Calculated properties

At the GGA-PBE level, Ti2Ni2GeSi3 in Pm shows a minimum first-shell coordination distance d_min of Ni of 2.295 angstrom and a maximum distance from Ni to its first-shell neighbors of 2.493 angstrom. According to PET-MAD-S 1.6+D3(BJ) (machine-learned potential), W2Mo2S5Se3 in P3m1 (+2.4% biaxial strain in the (0001) plane) has a minimum optical phonon frequency ω_min at the Γ point (imaginary modes negative) of 13.10 cm-1. According to LDA, B1 ZnO has a mean atomic volume of 9 Å3/atom. Measurements on ZnO (P63mc) find a volume of 11.90 Å³/atom (298 K, diffraction). At the GGA-PBE level, W3Mo5N8 in C2/m (remark: doubtful: the cells may differ in a second way, such as a distortion that only some of them made, so their differences needn't come from the stated change) shows a formation energy per atom of -0.3 eV per atom. According to r²SCAN, ordered HgSe0.75Te0.25 in P3m1 (on the lattice of Cd4Se3Te) has a shear modulus (VRH average) of 11.91 GPa, a Hill-averaged Young's modulus of 33.18 GPa, a C11 of 68.17 GPa, a C12 of 47.37 GPa, a C13 of 37.97 GPa and a C33 of 81.55 GPa. At the GW (G₀W₀@LDA) level, KCl (at 3 GPa) shows a calculated direct gap E_g,dir of 8.100 eV. In experiments on KCl (Fm-3m) at ambient pressure, the band gap is 8.1 eV (threshold of recombination-luminescence excitation). At the rigid-ion Morse (force field) level, cubic perovskite BaTiO3 (+2% biaxial strain in the (001) plane) shows a minimum optical phonon frequency ω_min at the Γ point (imaginary modes negative) of 185.5 cm-1. According to GGA-PBEsol, MnIr2NiAl4 in Cmmm (on the lattice of MnCo2NiAl4) has a D(E) averaged from about 0.4 eV below to about 0.4 eV above E_F of 0.407 states/eV per atom, a spin polarization around the Fermi energy of -27.97 % and a largest atomic spin magnetic moment of 0.987 Bohr magnetons. At the PBE0@PBE level, NaBiZr2O6 in Fm-3m shows a calculated band gap E_g of 2.9 eV. At the GGA-PBE level, PbHfS3 in Pm-3m (on the lattice of PbVS3) shows a calculated band gap E_g of 0.3 eV. According to GGA-PBE, Ni3SO6 in R3 (spins alternating (10-10) planes) has a largest atomic spin magnetic moment of 1.425 Bohr magnetons and a total energy relative to the FM-initialised calculation of -30.91 meV per Ni atom. At the GGA-PBE level, Ta3Al5 in Pmmm (+2% biaxial strain in the (001) plane) shows a D(E) averaged from about 0.2 eV below to about 0.2 eV above E_F of 0.554 states/eV per atom, a strain energy of 8.184 meV atom⁻¹ and a ⟨σ_∥⟩ (tension positive) of 3.681 GPa. At the MACE-MPA-0 (machine-learned potential) level, TaNb3C2N2 in Pmm2 (-0.75% biaxial strain in the (100) plane) shows a mean atomic volume of 11 Å3/atom. At the PBE+D3(BJ) level, ZnSnN2 in R3m (+1.5% biaxial strain in the (11-20) plane) shows a mean atomic volume of 14 Å3/atom. According to GGA-PBEsol, Pd in Fm-3m has a mean atomic volume of 15 Å3/atom. Experiment gives it a volume of 14.71 Å³/atom (diffraction). According to MACE-MPA-0 (machine-learned potential), CrFeNi2 in Pmmm has a mean atomic volume of 11 Å3/atom. At the r²SCAN+rVV10 level, CoNi4Si10 in Immm (+2% biaxial strain in the (010) plane) shows a calculated band gap E_g of 0.0 eV. At the PET-OMat-S (machine-learned potential) level, NbZr2CN2 in P3m1 shows a bulk modulus B_0 of 244 GPa. At the vdW-DF2 level, InC in P6_3/mmc (remark: doubtful: it relaxed to a cell whose proportions differ from the given one's by over 8%) shows a formation energy per atom of 1.3 eV per atom. According to MACE-MPA-0 (machine-learned potential), Mo2Zr2TiN5 in R-3m (remark: without LO-TO splitting) has a highest Γ-point phonon frequency of 466 cm-1. At the HSEsol level, CuGaS2 in Amm2 (remark: doubtful: it includes the strain energy of another functional's geometry) shows a ΔE vs. I-42d order of 111.6 meV atom⁻¹. According to r²SCAN+SOC, CsCl-type AlNi has a mean atomic volume of 12 Å3/atom. When it is measured, the volume is 11.96 Å³/atom (diffraction). According to optB88-vdW, Pt3S2Se4 in C2/m (C2/m order with 44% unlike pairs) (remark: doubtful) has a D(E) averaged from about 0.2 eV below to about 0.2 eV above E_F of 0.162 states/eV per atom. At the r²SCAN0 level, Na3V6N11 in P4bm (+1.2% biaxial strain in the (100) plane) shows a calculated band gap E_g of 2.4 eV. At the GGA-PBE level, ZrTi2GeO8 in P-1 (on the lattice of ZrHfTi2O8) shows a calculated band gap E_g of 1.3 eV. According to r²SCAN, HfZr2TiN4 in Pmm2 has a D(E) averaged from about 0.2 eV below to about 0.2 eV above E_F of 0.276 states/eV per atom. According to GGA-PBEsol, ordered Ge0.1Si0.9 in I-4m2 has a mean atomic volume of 20 Å3/atom. According to GW (G₀W₀@PBE), Na4Mg2SeS3 in Fmm2 has a calculated direct gap E_g,dir of 4.334 eV. According to GGA-PBEsol, Al3B5N8 in Pmm2 (at 6 GPa) has a calculated direct gap E_g,dir of 3.604 eV. At the GGA-PBE level, Hf2TiN3 in C2/m (+2.4% uniaxial strain along [001]) shows a mean atomic volume of 11 Å3/atom. According to GGA-PBE, Ge2ZrTiO8 in P2 (-0.75% biaxial strain in the (001) plane) has an electron effective mass of 1.56 mₑ. At the GGA-PBEsol level, MgAl in R-3m (-3% uniaxial strain along [1-100], other dimensions held) (remark: without LO-TO splitting) shows a highest Γ-point phonon frequency of 314 cm-1.